DFT results

Compound & Symmetry & lab value & Functional & Remark & Result \\
\hline
Ni3Sn-type LaAl$_3$ & - & a = 6.662, c = 4.609 Å (hexagonal, Mg3Cd type) & r2SCAN+rVV10 & - & a-axis length 6.707 Å; length of lattice vector c 4.564 Å \\
Cs1 La1 O12 P4 & P2$_1$ & - & RPBE & - & a-axis length 7.415 Å; cell parameter along the b axis 9.545 Å; length of lattice vector c 9.104 Å; interaxial angle β 99.69 degrees \\
Br2 Zn1 & I4$_1$/acd & a = 11.434, c = 21.8 Å & HSE06 & it relaxed far from the starting structure & a-axis length 12.547 Å; length of lattice vector c 21.378 Å \\
Cu1 Hg1 O6 Se2 & P2$_1$/c & - & PBEsol & - & a-axis length 7.543 Å; cell parameter along the b axis 10.582 Å; length of lattice vector c 7.385 Å; interaxial angle β 94.50 degrees \\
Ni2 P1 & P-62m & a = 5.857 Å (Fe2P type, XRD) & r2SCAN & - & a-axis length 5.809 Å; length of lattice vector c 3.353 Å \\
L21 Ni$_2$MnIn & - & a = 6.071 Å (L2_1, X-ray diffraction) & HSE06+D3 & D3 may have made this false & a-axis length 6.032 Å \\
Cr2AlC MAX phase & P63/mmc & a = 2.86, c = 12.8 Å & vdW-DF3-opt2 & - & a-axis length 2.830 Å; length of lattice vector c 12.632 Å \\
WB4 & P63/mmc & - & LAK & - & a-axis length 2.964 Å; length of lattice vector c 10.996 Å \\
Ga4 Ge1 Pb4 S12 & P-42$_1$c & a = 12.673, c = 6.128 Å (293 K, diffraction) & r2SCAN & - & a-axis length 12.782 Å; length of lattice vector c 6.210 Å \\
Gd1 Pt1 & Pnma & a = 7.088, b = 4.499, c = 5.591 Å (polycrystal, diffraction, on the paper's own axes) & r2SCAN0 & - & a-axis length 7.141 Å; cell parameter along the b axis 4.534 Å; length of lattice vector c 5.595 Å \\
Au2 K2 S4 Sn1 & P-1 & - & r2SCAN+D4 & - & a-axis length 7.292 Å; cell parameter along the b axis 8.189 Å; length of lattice vector c 9.100 Å; unit cell angle ∠(b, c) 72.32 degrees; interaxial angle β 82.60 degrees; unit-cell parameter γ 68.83 degrees \\
alpha-Li$_3$N & - & a = 3.648, c = 3.875 Å (293 K, powder X-ray diffraction) & r2SCAN & - & a-axis length 3.610 Å; length of lattice vector c 3.856 Å \\
chalcopyrite AgInS$_2$ & I-42d & a = 5.828, c = 11.19 Å (chalcopyrite, 298 K, low-temperature form) & r2SCAN & - & a-axis length 5.897 Å; length of lattice vector c 11.328 Å \\
tetragonal FeTe & P4/nmm & a = 3.81, c = 6.276 Å (powder X-ray diffraction) & PBE+D3 & - & a-axis length 3.603 Å; length of lattice vector c 6.296 Å \\
2H-ZnS & - & a = 3.823, c = 6.256 Å (wurtzite) & B3LYP & - & a-axis length 3.883 Å; length of lattice vector c 6.364 Å \\
TiMn$_2$ Laves phase & - & a = 4.831, c = 7.939 Å (MgZn2 type, X-ray diffraction) & r2SCAN & - & a-axis length 4.985 Å; length of lattice vector c 7.910 Å \\
Y$_2$C electride & - & a = 3.616, c = 17.965 Å & r2SCAN & - & a-axis length 3.620 Å; length of lattice vector c 18.387 Å \\
NaCl-type NaBr & - & a = 5.977 Å (NaCl structure, 299 K) & r2SCAN & - & a-axis length 5.950 Å \\
inverse spinel CuFe$_2$O$_4$ & Imma & - & r2SCAN & - & a-axis length 5.771 Å; cell parameter along the b axis 5.744 Å; length of lattice vector c 8.838 Å \\
monoclinic Li$_2$ZrO$_3$ & C2/c & a = 5.427, b = 9.031, c = 5.423 Å (powder X-ray diffraction, on the paper's own axes) & HSEsol & - & a-axis length 5.321 Å; cell parameter along the b axis 8.957 Å; length of lattice vector c 5.354 Å; interaxial angle β 112.06 degrees \\
B4 Re1 & P6$_3$/mmc & a = 2.93, c = 10.815 Å (hexagonal, puckered boron layers linked by B2 dumbbells, 300 K, synchrotron powder XRD) & PBE+D3 & - & a-axis length 2.910 Å; length of lattice vector c 10.779 Å \\
NiSO4 & Cmcm & a = 5.155, b = 7.842, c = 6.338 Å (diffraction, on the paper's own axes) & revPBE & - & a-axis length 5.245 Å; cell parameter along the b axis 8.064 Å; length of lattice vector c 6.561 Å \\
MnP-type CoP & - & a = 5.08, b = 3.28, c = 5.59 Å (powder X-ray diffraction, on the paper's own axes) & BLYP & - & a-axis length 5.176 Å; cell parameter along the b axis 3.344 Å; length of lattice vector c 5.673 Å \\
I1 O7 Sb5 & P2$_1$/c & - & HSE06 & - & a-axis length 7.000 Å; cell parameter along the b axis 13.308 Å; length of lattice vector c 13.770 Å; interaxial angle β 122.20 degrees \\